PET-OMAD-S (machine-learned potential) predicts that InScB2N4 (I-42m) (remark: without LO-TO splitting) has a top optical phonon of 858 cm⁻¹.

DFT-PBEsol gives ordered Zn$_{2}$Sn$_{0.5}$Si$_{0.5}$O$_{4}$ (I$\bar{4}$, No. 82) a static permittivity of 12.7.

DFT-HSE06 predicts that CaCu$_{2}$GeS$_{4}$ (I222, No. 23) has a calculated band gap of 2.53 eV.

HSE12s gives Cd$_{3}$PbSn$_{2}$Se$_{4}$Te$_{2}$ (C2, No. 5) (remark: doubtful) a hole mass (harmonic mean over directions) of 0.188 m_e.

HSE06+D3(BJ) predicts that HgHBr (P1, No. 1) has a calculated band gap of 2.83 eV.

HISS gives Li$_{2}$HfIn$_{3}$ (P4/mmm, No. 123) a calculated band gap of 0.00 eV.

HSE06+D3(BJ) gives TaBSe (R-3m) a lowest optical phonon at the zone centre (negative if imaginary) of 99.85 cm⁻¹.

DFT-r2SCAN predicts that RbMgAsBr5Cl (P1) has a volume of 34.3 Å³ per atom.

DFT-r2SCAN predicts that NaYS$_{2}$ (I4$_{1}$/amd, No. 141) has a density of 3.291 g/cm³, a mean distance to the nearest neighbour of 2.736 Å, a lattice constant a of 5.545 Å, a lattice constant c of 11.55 Å and a mean distance from the Na site to its 6 nearest neighbours of 2.870 Å.

DFT-r2SCAN gives ordered K$_{1.5}$Na$_{0.5}$Mo$_{0.5}$W$_{0.5}$O$_{4}$ (P3m1, No. 156) (+1% [11$\bar{2}$0] uniaxial strain) a volume of 17.1 Å³ per atom.

DFT-PBEsol predicts that Mg$_{2}$HgSeTe$_{2}$ (Cm, No. 8) has a mean electron mass of 0.12 electron masses.

DFT-PBEsol gives YAl$_{2}$B$_{2}$N$_{5}$ (Imm2, No. 44) (remark: without LO-TO splitting) a top optical phonon of 907 cm⁻¹.

HSE06@PBE predicts that NaTaN$_{2}$ (R$\bar{3}$m, No. 166) has a calculated band gap of 2.33 eV.

TM gives WO$_{3}$ (P$\bar{4}$2$_{1}$m, No. 113) (-0.75% equibiaxial strain in (100)) a volume of 13.8 Å³ per atom. Experiment gives unstrained WO3 (P21/c) a volume of 13.24 Å³/atom (diffraction).

DFT-r2SCAN gives LaInS$_{2}$ (P6$_{3}$/mmc, No. 194) a lowest optical phonon at the zone centre (negative if imaginary) of 31.01 cm⁻¹.

DFT-HSE06 gives CdBeZn$_{2}$O$_{4}$ (I$\bar{4}$2m, No. 121) a calculated smallest direct gap of 2.714 eV.

DFT-HSE06 predicts that MnFeNiGa (F-43m) (at 5 GPa) (remark: doubtful: the run may have ended in a false, metastable or unconverged electronic or spin state) has a net moment of 1.74 μB per atom. As measured, MnFeNiGa (F-43m) at ambient pressure has a saturation moment per atom of 0.8625 μB (5 K, SQUID magnetometry).

PET-MAD-S 1.6 (machine-learned potential) gives AgAu$_{5}$Cd$_{2}$ (I4/mmm, No. 139) (lattice parameters set to AgAu$_{5}$In$_{2}$ values) a lowest optical phonon at the zone centre (negative if imaginary) of 43.69 cm⁻¹.

DFT-HSE06 predicts that HfTa$_{5}$C$_{6}$ (P$\bar{3}$m1, No. 164) has a density of states within about 0.4 eV of the Fermi level of 0.241 states/eV per atom.

PET-MAD-S 1.6 (machine-learned potential) gives Ca$_{2}$GaSi (Amm2, No. 38) an energy of formation of -0.59 eV per atom.

PET-MAD-S 1.6+D3(BJ) (machine-learned potential) predicts that ordered CuAl$_{0.5}$In$_{0.5}$Se$_{0.5}$S$_{0.5}$Te (P1, No. 1) has a transverse speed of sound in a polycrystal of 2.093 km/s and an elastic Debye temperature of 240.7 K.

SevenNet-0+D3(BJ) (machine-learned potential) gives ordered Cs$_{0.5}$K$_{0.5}$HBr$_{2}$ (I422, No. 97) (remark: without LO-TO splitting) a top optical phonon of 632 cm⁻¹.

DFT-r2SCAN gives Ga2AlN2As (Cm) (on the lattice of Ga2AlN2P) a lowest optical phonon at the zone centre (negative if imaginary) of 106.5 cm⁻¹.

DFT-PBEsol gives ordered W$_{0.8}$Mo$_{0.2}$ (Fmmm, No. 69) (uniaxial strain ∥ [010]: +2.4%, transverse dimensions constant) a density of states within about 0.2 eV of the Fermi level of 0.509 states/eV per atom, an energy relative to the unstrained cell of 13.45 meV/atom and a uniaxial stress, positive in tension of 11.34 GPa.